Computed values

HISS predicts that SrHN [Cmcm] has a calculated direct band gap of 2.995 eV and a directional harmonic mean hole mass ⟨1/m_h*⟩⁻¹ of 0.652 mₑ.

HSE06 predicts that ordered Ga0.5Al0.5BP2 (010) [Cm] (film 3.5 angstroms in thickness) has a calculated direct band gap of 2.306 eV.

HSE06 predicts that CsCl-type CsH [Pm-3m] has a calculated direct band gap of 3.639 eV. In experiments on CsH (Fm-3m), the band gap is 4.4 eV (at zero pressure).

HISS predicts that Ba2CN2I2 [C2/m] has a calculated direct band gap of 5.193 eV and a directional harmonic mean hole mass ⟨1/m_h*⟩⁻¹ of 1.040 mₑ.

r2SCAN+D3(BJ)-ATM predicts that a 2D sheet of LiInI4O12 [P-1] (1L) has a calculated direct band gap of 3.910 eV. When bulk LiInI4O12 (P-1) is measured, the band gap is 4.27 eV (optical diffuse reflectance).

PBEsol gives the (100) surface of ZnSiO3 [Pnma] (9.8 Å film) a calculated direct band gap of 2.629 eV.

N12-SX gives a (11-20)-oriented film of KZnP (thickness ~8 Å, Rb replacing the outermost K atoms) a calculated direct band gap of 2.106 eV.

rev-vdW-DF2 gives a 2D sheet of ordered GaSe0.5S0.5 [P-3m1] (1L) a calculated direct band gap of 2.220 eV.

HISS predicts that wurtsalt ZnZrN2 [P3m1] has a calculated direct band gap of 4.619 eV.

vdW-DF2 gives YHSe2 [P21/m] a calculated direct band gap of 2.047 eV.

HSE06 gives orthorhombic inverse perovskite Sr3SiO (100) (film 10.6 angstroms in thickness) a calculated direct band gap of 0.453 eV. When bulk Sr3SiO (Pnma) is measured, the band gap is 0.84 eV (powder, diffuse reflectance).

PBEsol predicts that Zn3Se2Te [I-4m2] has a calculated direct band gap of 0.991 eV.

HSE06 predicts that the (11-20) surface of Cd3ZnSTe3 [R3m] (4.4 Å film) has a calculated direct band gap of 2.899 eV.

HSE12 gives a 2D sheet of ordered MoSe0.5Te1.5 [P2/m] (layer count 2) a calculated direct band gap of 1.629 eV.

PBEsol gives Rb2KCoH6 (110) [Fm-3m] (film 11.7 angstroms in thickness) a calculated direct band gap of 1.136 eV.

PBEsol gives NaLiTe (010) [Pnma] (film 9.1 angstroms in thickness) a calculated direct band gap of 2.070 eV.